DFT results

Task: estimate the HSEsol result for a (001)-oriented surface of Rh4Ir5 (No. 139) (7.6 Å thick film).
Answer: electronic density of states near the Fermi level (within about 0.2 eV) 1.251 states/eV per atom

Q: What does MACE-MPA-0 (machine-learned potential) give for a (10-10)-oriented surface of Sn6Cu4AuCo (No. 164) (7.1 Å thick film)?
A: The surface formation energy is 0.66 J/m².

Q: What does HSE12 give for the point defect S(Cl) in a sheet of Sn2MnO2Cl2 (on 1 of 10 sublattice sites) (remark: not the ground state)?
A: The ionization potential is 5.99 eV.

Task: estimate the r2SCAN+SOC result for a (101)-oriented surface of ordered Ba2.5Ca0.5Mg2 (No. 123) (12.7 Å thick film).
Answer: calculated E_g 0.00 eV

Q: What does PBEsol+DMFT give for Co4Mn (No. 2)?
A: The largest screened d-shell local moment in the paramagnetic phase is 2.697 μB and the largest instantaneous d-shell magnetic moment is 3.110 μB.

Q: What does r2SCAN+SOC give for a (100)-oriented surface of Y4SiGeS2 (No. 119) (14.1 Å thick film)?
A: The electronic density of states near the Fermi level (within about 0.2 eV) is 0.179 states/eV per atom.

Task: estimate the LDA result for ordered Na2.5Li0.5As (No. 12).
Answer: electronic density of states near the Fermi level (within about 0.4 eV) 0.175 states/eV per atom

Task: estimate the MACE-MPA-0 (machine-learned potential) result for the point defect Mg(Cu) in Cu3SbS4 (No. 215) (on 1 of 12 sublattice sites).
Answer: ΔE_sub -1.79 eV

Task: estimate the LDA result for the (10-10) surface of Ca2Pd3Sb (P63/mmc) (9.7 Å film).
Answer: WF 2.56 eV

Task: estimate the GGA-PBEsol result for SnPt2Sr2 (No. 15).
Answer: Θ_D (elastic) 213.1 K

Q: What does LDA give for NiCoMo2 (No. 139)?
A: The magnetization M is 0.00 μB/atom.

Task: estimate the mBEEF result for a (0001) film of ZnPt6La2 (around 12 Å in thickness, indices relative to the ordered structure's axes, outermost Pt exchanged for Pd).
Answer: WF 4.58 eV

Q: What does GGA-PBEsol give for a (001) film of Al5Ni2 (t ≈ 10 Å, outermost Al atoms replaced with Ti)?
A: The average nearest-neighbour interatomic distance is 2.382 Å, the thickness between the outermost atoms is 8.583 Å and the separation between a replacement atom and the closest atom in the rest of the thin film is 2.372 Å.

Q: What does PET-OMAD-S (machine-learned potential) give for AlAgAuY (No. 216)?
A: The G_VRH is 7.81 GPa, the E_VRH is 22.82 GPa, the elastic stiffness c11 is 112.7 GPa, the elastic stiffness c12 is 87.23 GPa, the elastic stiffness c44 is 5.57 GPa and the Hill-averaged Poisson ratio is 0.460.

Task: estimate the optB88-vdW result for the neutral point defect Au(Bi) in Bi2AuPd3Sb6 (No. 148) (supercell size: 48 atoms, reference: pure elements) (remark: doubtful: it includes the strain energy of another functional's geometry).
Answer: formation enthalpy 0.23 eV

Q: What does HSE give for the point defect La(Nb) in cubic Laves phase Co2Nb (on 1 of 8 sublattice sites)?
A: The ΔE_sub is 1.32 eV.

Q: What does HSEsol give for a (11-20)-oriented surface of Ga4CuNi2Y (No. 166) (6.1 Å thick film)?
A: The electronic density of states near the Fermi level (within about 0.2 eV) is 0.309 states/eV per atom.

Task: estimate the r²SCAN result for a neutral Nb vacancy in Nb3W5 (Im-3m) (32-atom cell).
Answer: electronic density of states near the Fermi level (within about 0.4 eV) 0.615 states/eV per atom

Task: estimate the rev-vdW-DF2 result for the neutral point defect Sc(Ga) in GaCo2Sc3 (No. 123) (supercell size: 24 atoms, reference: pure elements) (remark: doubtful: it includes the strain energy of another functional's geometry).
Answer: formation enthalpy 2.06 eV

Task: estimate the HSE result for a (010)-oriented surface of arsenopyrite-type FeAsSe (11.6 Å thick film).
Answer: ionization potential 4.84 eV

Q: What does HSE give for Li4NaNBr2 (No. 166)?
A: The a is 3.813 Å, the c is 31.45 Å, the mass per unit volume is 2.824 g cm⁻³, the average nearest-neighbour interatomic distance is 2.283 Å and the minimum distance between any two atoms is 1.884 Å.

Q: What does TASK give for the neutral point defect Ag(Cu) (site 3 of 3) in Cu7Ag (No. 65) (32-atom simulation cell)?
A: The electronic density of states near the Fermi level (within about 0.4 eV) is 0.256 states/eV per atom.

Task: estimate the r2SCAN+rVV10+SOC result for the point defect As(Se) (site 1 of 3) in Sn2TaS3Se3 (No. 156) (on 1 of 12 sublattice sites) (remark: doubtful: it includes the strain energy of another functional's geometry).
Answer: ΔE_sub 1.60 eV

Task: estimate the r2SCAN+SOC result for the neutral point defect Ga(Sb) in Ga4N2PSb (No. 25) (supercell size: 32 atoms, reference: pure elements) (remark: doubtful: it includes the strain energy of another functional's geometry).
Answer: formation enthalpy -1.26 eV

Q: What does r²SCAN give for Ir3CoLa2 (No. 166)?
A: The electronic density of states near the Fermi level (within about 0.4 eV) is 0.891 states/eV per atom and the highest Γ-point phonon frequency of the simulation cell is 198.4 1/cm.

Task: estimate the PBEsol+D3(BJ) result for B2NP (P-4m2).
Answer: conduction-band effective mass 0.32 m_e

Task: estimate the HISS result for a (100)-oriented surface of RuNiLaGe2 (No. 119) (10.2 Å thick film).
Answer: WF 3.68 eV

Task: estimate the GGA-PBEsol result for a (101)-oriented surface of anatase TiO2 (14.0 Å thick film).
Answer: ionization potential 7.46 eV
In the lab, it shows an ionisation energy of 8.07 eV ((101) face, photoelectron spectroscopy).

Q: What does mBEEF give for a neutral Ru vacancy in Nb2RuSi2 (C2/m) (30-atom cell, from the pure elements) (remark: doubtful: it includes the strain energy of another functional's geometry)?
A: The formation enthalpy is 3.64 eV.

Q: What does LDA give for the point defect As(Ir) in Al3Ir (No. 194) (5.56% As substitution)?
A: The electronic density of states near the Fermi level (within about 0.4 eV) is 0.211 states/eV per atom.

Q: What does v2-sregTM give for a (100)-oriented surface of RuCaBN (No. 129) (5.4 Å thick film)?
A: The electronic density of states near the Fermi level (within about 0.2 eV) is 0.571 states/eV per atom.

Q: What does rVV10 give for a (110)-oriented surface of In2TaTi3 (No. 123) (9.3 Å thick film)?
A: The calculated E_g is 0.00 eV.